* willemite-II silicon nitride, -2% uniaxial deformation along [111]: r2SCAN mean atomic volume 9 Å3/atom; vs measured: unstrained Si3N4 (P63/m): volume 10.39 Å³/atom (150 K, diffraction)
* ordered Zr0.5Ti0.5O2 (P-4m2): r2SCAN mean atomic volume 11 Å3/atom
* ordered Mg0.5Zn0.5 (P-6m2), (0001) biaxial strain, ε = +0.75%: r2SCAN mean atomic volume 18 Å3/atom
* HgBaF4 (R-3m), pressure: 8 GPa: PBE mean atomic volume 16 Å3/atom